[DD-r2SCANH] Al2ZnSiN4 [I-42m], using the ZnAl2GeN4 cell parameters: computed direct band gap = 5.476 eV
[rVV10] CS14 [R-3m]: lowest zone-centre optic mode frequency (negative when imaginary) = 34.98 1/cm
[SevenNet-0 (machine-learned potential)] Al3CoY3Si2 [P-62m]: heat of formation = -0.7 eV per atom
[HLE17] Zn4MgS3Se2 [R3m]: electron effective mass m* = 0.22 m_0
[PET-OMAD-S (machine-learned potential)] Si5CSn4 [R3m], -1% (11-20) biaxial strain: volume per atom = 23 Å³/atom
[r2SCAN+rVV10] ZrW2SeS5 [Cm]: ⟨d_NN⟩ (W site, 6-fold coordination) = 2.461 Å
[r²SCAN] ZnAuLa2Si2 [P-6m2]: lattice parameter along the a axis = 4.277 Å, c lattice constant = 8.763 Å, density = 7.134 g cm⁻³, average nearest-neighbor distance = 2.738 Å
[M06] PtHfSSe3 [Cm]: computed E_gap = 2.1 eV
[HSE06] Ni2PtPdTi4Si4 [Pm], using the Hf4PdPtNi2Si4 cell parameters: computed direct band gap = 0.981 eV, hole effective mass (harmonic mean over directions) = 0.912 m_0
[LDA+SOC] SrRuO3 [I4/mcm], at 4.5 GPa: total magnetic moment per atom = 0.2 μ_B/atom [observed: SrRuO3 (orthorhombic perovskite, Pnma) at ambient pressure: saturation moment per atom 0.28 μB]
[PBEsol] SnCuNiPd [Pmmm]: volume per atom = 14 Å³/atom
[r2SCAN+D3(BJ)] Ga2TeSe [P3m1]: hole effective mass (harmonic mean over directions) = 0.248 m_0, Hill-averaged shear modulus G_H = 19.08 GPa, VRH Young's modulus = 47.23 GPa, C11 = 90.07 GPa, C12 = 23.54 GPa
[PET-OMAD-S (machine-learned potential)] Cd7Se5Te2 [R3m]: Hill-averaged shear modulus G_H = 14.01 GPa, VRH Young's modulus = 38.25 GPa, C11 = 70.64 GPa, C12 = 37.65 GPa, C13 = 33.47 GPa, C33 = 75.37 GPa
[r2SCAN+rVV10] Sn2NiSrGe [I4mm]: heat of formation = -0.5 eV per atom
[N12] GaFeMnW [P-43m]: energy relative to the F-43m ordering = 49.59 meV/atom
[MGGAC] Ga7InSe5S3 [P3m1], 1.5 GPa: computed E_gap = 1.8 eV
[LDA] CuNiCo [P3m1], 8 GPa: total magnetic moment per atom = 0.6 μ_B/atom
[MEAM (force field)] A15 Mo3Pt [Pm-3n], +1% biaxial strain in the (001) plane: volume per atom = 15 Å³/atom [observed: unstrained Mo3Pt (Pm-3n): volume 15.50 Å³/atom (diffraction)]
[SevenNet-0 (machine-learned potential)] NiSb2O6 [Cmmm]: lowest zone-centre optic mode frequency (negative when imaginary) = 94.17 1/cm
[HSE06] ZnSc2GdN [P4/mmm], 5 GPa: computed E_gap = 0.0 eV
[BEEF-vdW] Al3RhRu2 [P4/mmm]: volume per atom = 14 Å³/atom
[PET-OMat-S (machine-learned potential)] CoNb2Si3 [Cmmm] (remark: without LO-TO splitting): maximum zone-center phonon frequency (no LO-TO splitting) = 387 1/cm
[PBEsol] Ti2CuAl [Pmmm], -1.5% biaxial strain in the (001) plane: D(E) averaged from about 0.2 eV below to about 0.2 eV above E_F = 0.935 states/eV per atom, elastic strain energy = 5.109 meV/atom, mean in-plane stress σ_∥ (positive = tensile) = -3.304 GPa
[PET-OMAD-S (machine-learned potential)] HfTiAsSb [P3m1], P3m1 order with 12% unlike pairs: volume per atom = 20 Å³/atom